MgCuSTe (space group P4/mmm) (under an applied pressure of 3 GPa) was studied in PET-OMat-S (machine-learned potential), where its volume equals 19 Å³/atom.
Within r²SCAN+SOC, Y<sub>4</sub>Au<sub>3</sub>Zn (space group P4/mmm) is found to have a volume of 23 Å³/atom.
CaMg<sub>2</sub>Ge<sub>2</sub> (space group I4/mmm) was studied in OFR2, where its volume equals 22 Å³/atom.
Within PBEsol, Mo<sub>5</sub>Al<sub>2</sub>C<sub>2</sub>N (space group R-3m) (under an applied pressure of 5 GPa) is found to have a volume of 12 Å³/atom.
C2H4N2Te2 (space group P21/c) was studied in rVV10, where its volume equals 16 Å³/atom.
1T-titanium(IV) sulfide was studied in r²SCAN+D3(BJ), where its volume equals 19 Å³/atom. In the lab, TiS2 (P-3m1) shows a volume of 19.14 Å³/atom (diffraction).
Within PBEsol, Ca<sub>2</sub>Cu<sub>2</sub>ZnO<sub>2</sub>S<sub>2</sub> (space group I4/mmm) is found to have a volume of 14 Å³/atom.
Within PET-OMat-S (machine-learned potential), Pb<sub>2</sub>GeBeTe<sub>4</sub> (space group Cmmm) is found to have a volume of 31 Å³/atom.
Within SevenNet-0 (machine-learned potential), Ni<sub>3</sub>CuAl<sub>6</sub> (space group P3m1) is found to have a volume of 14 Å³/atom.
Within MACE-MPA-0 (machine-learned potential), CdZn7O8 (space group P3m1) (-2% biaxial strain in the (11-20) plane) is found to have a volume of 13 Å³/atom.
TaFeCo<sub>4</sub> (space group F-43m) was studied in PBEsol, where its volume equals 12 Å³/atom.
Within PBEsol, B19 VPt (space group Pmma) is found to have a volume of 14 Å³/atom. Experiment gives VPt (P4/mmm) a volume of 14.08 Å³/atom (diffraction).
Within PBEsol, Hg2Be4SeTe5 (space group P3m1) is found to have a volume of 25 Å³/atom.
Ti<sub>2</sub>Co<sub>3</sub>NiSi<sub>4</sub> (space group C222) was studied in HISS, where its volume equals 12 Å³/atom.
Within r²SCAN, Hg<sub>2</sub>Mg<sub>5</sub>S<sub>4</sub>Se<sub>3</sub> (space group R3m) ((11-20) biaxial strain, ε = +3%) is found to have a volume of 26 Å³/atom.
CaLaNi<sub>2</sub>Pb<sub>2</sub> (space group P-3m1) was studied in MACE-MPA-0 (machine-learned potential), where its volume equals 23 Å³/atom.